DFT results

Compound	Space group	Case	measured	Functional	Volume [Å^3/atom]
SnTiTe₄	P3̄m1, No. 164	pressurized to 4.5 GPa	-	DFT (LDA)	25.0
antifluorite magnesium plumbide	-	-	volume = 26.62 Å³/atom (diffraction)	DFT (PBE)	27.6
cubic SnTiO₃	Pm3̄m, No. 221	-	-	DFT (PBEsol)	11.9
AuAg₉In₂	Cmmm, No. 65	pressurized to 12 GPa	-	PET-OMat-S (machine-learned potential)	16.7
ZnS (zinc(II) sulfide)	P6₃/mmc, No. 194	-	ZnS (4-layer polytype, P63mc): volume = 19.81 Å³/atom (diffraction)	DFT (PBE)	16.8
SrMgSe2	R-3m	-	-	PET-OMat-S+D3(BJ) (machine-learned potential)	24.7
SnSiO₄	P4̄2₁m, No. 113	(001) plane strained biaxially by -0.75%	-	MACE-MPA-0 (machine-learned potential)	10.1
Co₃PtNi₃	R3m, No. 160	uniaxial strain ε = -1% along [0001]	-	DFT (PBEsol)	11.2
CuPt-ordered AlGaAs₂	-	-	-	MACE-MPA-0 (machine-learned potential)	23.5
Al₃As₃N₈	P6̄, No. 174	pressurized to 15 GPa	-	PET-OMAD-S (machine-learned potential)	11.3
Sc₂Al₃B₃N₈	Pm, No. 6	-	-	PET-OMat-S+D3(BJ) (machine-learned potential)	9.4
InN (indium(III) nitride)	-	-	volume = 15.39 Å³/atom (diffraction)	r2SCAN+D3(BJ)	15.4
GaInAl₂N₄	P2/m, No. 10	-	-	DFT (LDA)	9.6
Ni₂AuInSb	P3m1, No. 156	-	-	DFT (PBEsol)	16.7
rutile hafnium dioxide	-	-	HfO2 (P21/c): volume = 11.53 Å³/atom (diffraction)	CHGNet 0.3.0 (machine-learned potential)	12.7
HfTaN	Pm, No. 6	Pm ordered phase, 42% dissimilar pairs	-	MACE-MPA-0 (machine-learned potential)	14.4
La₂AgInSb₄	P4̄m2, No. 115	pressurized to 6 GPa	-	DFT (PBE)	25.5
LiAgGeS₃	P2₁, No. 4	(001) plane strained biaxially by -1%	-	revPBE+D3(BJ)	20.0
Sc₂InAl₃Mg₃O₁₂	Cm, No. 8	-	-	DFT (PBEsol)	10.9
PdPtNi₆	P4/mmm, No. 123	-	-	DFT (PBEsol)	11.6
Ta2W2Mo	Fmm2	-2.4% uniaxial strain along [001]	-	DFT (PBEsol)	16.2
Nb₂MnSi₆	C222, No. 21	(001) plane strained biaxially by +3%	-	MACE-MPA-0 (machine-learned potential)	14.4
SnSi₃C₂Ge₂	Pmm2, No. 25	-	-	DFT (PBE)	16.9
InAgSi₂O₆	I4̄2m, No. 121	-	-	DFT (r2SCAN)	9.2